Computed values

| Crystal | Space group | System | Method | Remark | Result | expt. |
|---|---|---|---|---|---|---|
| CuAgSb2Se4 | Pmn21, No. 31 | - | r2SCAN | - | computed E_g 0.8 eV | - |
| VTaCSe2 | P3m1 | - | mBEEF | doubtful: it includes the strain energy of another functional's geometry | formation enthalpy -0.7 eV per atom | - |
| Ru3PtNi2 | Cmmm, No. 65 | - | SevenNet-0 (machine-learned potential) | - | volume per atom 13 Å3/atom | - |
| Fe2PdNi6 | C2/m, No. 12 | - | r2SCAN | - | average DOS within approximately ±0.2 eV of the Fermi level 0.821 states/eV per atom; degree of spin polarisation around E_F -65.87 %; maximum local spin moment 3.193 μ_B | - |
| Hf2TaS2Se4 | Cm, No. 8 | - | HSE06+D3(BJ) | doubtful: it includes the strain energy of another functional's geometry | formation enthalpy -1.4 eV per atom | - |
| Sr2CoO2ClI | I4mm, No. 107 | - | OFR2 | - | average DOS within approximately ±0.2 eV of the Fermi level 0.159 states/eV per atom; degree of spin polarisation around E_F -53.10 %; maximum local spin moment 2.257 μ_B | - |
| V4AuAlSi2 | P-6m2, No. 187 | - | r2SCAN | - | formation enthalpy 0.1 eV per atom | - |
| TaCoIrAl5 | P1 | - | PBEsol | - | average DOS within approximately ±0.4 eV of the Fermi level 0.483 states/eV per atom; energy relative to the Pmm2 ordering 25.73 meV/atom | - |
| PdAgSn4 | P4/mmm, No. 123 | - | LDA | without LO-TO splitting | highest Γ-point phonon frequency 164 cm⁻¹ | - |
| C8H6I2N2 | Pca21, No. 29 | - | rVV10 | - | volume per atom 13 Å3/atom | - |
| TaSn3S7Te | P3m1, No. 156 | - | HSE06+D3(BJ) | - | average DOS within approximately ±0.4 eV of the Fermi level 0.253 states/eV per atom | - |
| MgCdZn4O6 | P3, No. 143 | - | HSE06 | - | unit cell dimension a 5.754 Å; unit cell dimension c 5.291 Å; crystallographic density D_x 5.411 g/cm3; mean nearest-neighbor separation 1.989 Å; shortest O–neighbor distance in the first coordination shell 1.943 Å; distance from oxygen to the furthest atom in its first coordination sphere 2.240 Å | - |
| ScAg2AsS4 | P2/m | - | PBE0 | - | computed minimum vertical band gap 2.129 eV; median optical excitation energy 4.516 eV | - |
| MnFeHfGe2 | I-4m2, No. 119 | - | PBEsol | without LO-TO splitting | highest Γ-point phonon frequency 315 cm⁻¹ | - |
| Ca3SiO | Imma | +1% uniaxial strain along [010] | SOGGA | - | computed E_g 0.0 eV | unstrained Ca3SiO (Imma): band gap 0.87 eV (powder, diffuse reflectance) |
| Ti2TaMoSe8 | Cm, No. 8 | - | rVV10 | - | magnetization M 0.1 μB/atom | - |
| U2PtC2 | I4/mmm, No. 139 | - | MACE-MPA-0 (machine-learned potential) | - | stiffness matrix element C44 51.68 GPa; Poisson's ratio (Hill) 0.336; longitudinal wave speed c_L in a polycrystal 4.014 km/s; transverse acoustic velocity v_T in polycrystalline form 1.996 km/s; elastic Debye temperature θ_D 268.1 K | - |
| Co4Fe3Ni | P-4m2, No. 115 | - | MEAM (force field) | - | volume per atom 11 Å3/atom | - |
| Ca5In | C2/m, No. 12 | - | r2SCAN+SOC | doubtful | average DOS within approximately ±0.2 eV of the Fermi level 0.834 states/eV per atom | - |
| IrAgCu2Al4 | P3m1, No. 156 | +1.6% [0001] uniaxial strain, lateral dimensions fixed | MACE-MPA-0 (machine-learned potential) | - | E(ε) − E(0) 2.493 meV/atom; uniaxial stress (tension positive) 3.156 GPa | - |
| CsFeI2Br | C2/m, No. 12 | ↑↑↓ spin order | r2SCAN | - | magnetization M 0.3 μB/atom | - |
| Zr2IrRu3 | R-3m, No. 166 | biaxially strained by +0.75% in the (0001) plane | PBEsol+DMFT | - | largest screened d-shell local moment in the paramagnetic phase 0.184 μ_B; largest instantaneous d-shell magnetic moment 1.566 μ_B; quasiparticle mass renormalization 1.160 | - |
| Hf2Ni2Au | P4/mbm | -3% biaxial strain in the (100) plane, other dimensions held | PBEsol | - | average DOS within approximately ±0.2 eV of the Fermi level 0.480 states/eV per atom; E(ε) − E(0) 38.05 meV/atom; average in-plane stress (tensile positive) -14.16 GPa | - |
| Sc2CrAuC | Cmmm, No. 65 | parallel (FM) spin order | PBEsol | - | magnetization M 0.3 μB/atom | - |
| FePt3Ni12 | P4/mmm, No. 123 | - | PBEsol | - | crystallographic density D_x 12.25 g/cm3; mean nearest-neighbor separation 2.499 Å; unit cell dimension a 3.575 Å; unit cell dimension c 14.27 Å; average Pt-site bond length (12 nearest neighbors) 2.543 Å | - |
| Sr2PtAuZn12 | I4/mmm, No. 139 | - | PBEsol | - | volume per atom 19 Å3/atom | - |
| Al6AsP5 | Cm, No. 8 | +2% [001] uniaxial strain, lateral dimensions fixed | LDA | - | computed minimum vertical band gap 1.732 eV | - |
| scandium dioxide | P42/mnm, No. 136 | - | MACE-MPA-0 (machine-learned potential) | - | E − E(C2/m) 286.2 meV/atom | - |
| ScInTe3 | Cmc21, No. 36 | -1.5% uniaxial deformation along [100] | HSE06+D3 | - | distance from tellurium to the furthest atom in its first coordination sphere 2.971 Å; mean transverse strain ε_trans 0.395 % | - |
| Nb7Mn | I4/mmm, No. 139 | - | PBEsol | - | bulk elastic modulus 192 GPa | - |
| MnNi3S4 | P-43m, No. 215 | - | PBEsol | - | softest optical mode frequency at q = 0 (negative if unstable) 119.5 cm⁻¹ | - |
| CdBi2S4 | R-3m, No. 166 | - | r2SCAN+D4 | doubtful: it includes the strain energy of another functional's geometry | formation enthalpy -0.6 eV per atom | - |